First-principles data

CsMn4AsS3 (Cmcm)
functional: HSE
calculated min. direct gap: 2.71 eV
mass per unit volume: 3.86 g cm⁻³
signed distance to the hull of all other phases (positive above): 31 meV atom⁻¹

YThPaAs4 (I212121)
functional: HSE
calculated min. direct gap: 0.31 eV
calculated electronic band gap E_g with SOC included: 0.06 eV

Ag2CdSiS4 (I-42m)
functional: HSE
calculated min. direct gap: 2.29 eV
experimental value: Ag2CdSiS4 (Pmn21): band gap 2.56 eV (powder, diffuse reflectance)

sodium antimony hexafluoride (P21/c)
functional: HSE
calculated min. direct gap: 7.81 eV

MnGa(AsO4)2 (C2/c)
functional: HSE
calculated min. direct gap: 4.51 eV
mass per unit volume: 3.54 g cm⁻³
signed distance to the hull of all other phases (positive above): 28 meV atom⁻¹

CaBiFeB2O7 (Cmm2)
functional: HSE
calculated min. direct gap: 3.60 eV

AuGeP (P21/c)
functional: HSE
calculated min. direct gap: 0.89 eV

Sr2Fe3PoO6 (P42/mmc)
functional: HSE
calculated min. direct gap: 1.94 eV
calculated electronic band gap E_g with SOC included: 1.45 eV

orthorhombic Gd2TiO5
functional: HSE
calculated min. direct gap: 5.25 eV

CaCO3 (Pnma)
functional: HSE
calculated min. direct gap: 6.65 eV

ZnVN2 (Pna21)
functional: r2SCANh
calculated min. direct gap: 0.61 eV
mass per unit volume: 5.21 g cm⁻³
signed distance to the hull of all other phases (positive above): 83 meV atom⁻¹

Li7Mn20O40 (Cm)
functional: r2SCANh
calculated min. direct gap: 1.66 eV
mass per unit volume: 4.35 g cm⁻³
signed distance to the hull of all other phases (positive above): 32 meV atom⁻¹